Computed values

With HSE06+D3, we obtain for FSbSe2Sn in No. 11 an E_f of -0.87 eV atom⁻¹.

Calculations on lead zinc telluride (PbZnTe2) in No. 160 (temperature: 300) with r2SCAN+rVV10 yield a highest principal lattice thermal conductivity (LTC) at room temperature from an r2SCAN phonon BTE calculation of 2.07 W/(m·K), an isotope-pure κph at room temperature, averaged over directions (BTE, r2SCAN) of 1.79 W/(m·K), a four-phonon scattering rate of heat-carrying phonons normalized to their total rate at room temperature (Boltzmann equation, r2SCAN functional) of 14.2 %, a phonon mean-free-path at a normalised accumulated thermal conductivity of 0.5 at room temperature (Peierls–Boltzmann equation, r²SCAN) of 20.1 nm, a r2SCAN phonon thermal conductivity in the a direction at room temperature from Boltzmann transport theory of 2.07 W/(m·K) and a κ_lat,b (300 K, BTE, r2SCAN) of 2.07 W/(m·K).

Calculations on a (111) slab of zirconium niobium carbide (ZrNb2C3) in No. 129 with DFT-r2SCAN yield an E_surf of 1.76 J m-2.

Calculations on mercuric bromide in No. 164 with r2SCAN+rVV10 yield a computed energy band gap of 1.98 eV. Experimentally, HgBr2 (Cmc21) has a band gap of 3.3 eV.

With DFT-HSE06, we obtain for cesium mercury bromide (CsHgBr3) in No. 221 a computed energy band gap of 0.00 eV. As measured, CsHgBr3 (trigonal noncentrosymmetric, P32) has a band gap of 3.0 eV (powder, UV-vis diffuse reflectance).

With DFT-r2SCAN, we obtain for AsNb2Si3 in No. 129 a total magnetic moment per atom of 0.00 μ_B/atom.

With r2SCAN+U, we obtain for Sr7Mn4O15 in P21/c a shear modulus μ of 67 GPa and a Young's modulus of 168 GPa.

With r2SCAN+rVV10, we obtain for cristobalite-like germanium diselenide in No. 122 a crystal density of 4.73 g/cm^3, a ΔE vs. competing phases of -34 meV atom⁻¹ and a cohesion energy of 3.46 eV atom⁻¹. As measured, GeSe2 (orthorhombic) has a density of 4.345 g/cm³. As measured, GeSe2 (phase not stated) has a cohesive energy of 3.14 eV per atom (heats of formation).